First-principles data

monoclinic SOCl2 (#11) | HSE06+D3(BJ) | volume per atom 24.8 Å^3/atom
NaCl-type SrO | MS2 | theoretical smallest direct gap 3.686 eV [observed: smallest direct gap = 5.79 eV (at X, at an unstated temperature, by optical measurements, on a single crystal)]
C40 CrSi2 (#180), uniaxially strained by +4.5% along [11-20], zero transverse strain | r²SCAN | lowest optical phonon frequency at Γ (imaginary shown as negative) 199.8 cm^-1
rhombohedral Pd2BaSi (#166), with the lattice vectors of BaPd2Ga | WC | theoretical VBM–CBM gap 0.00 eV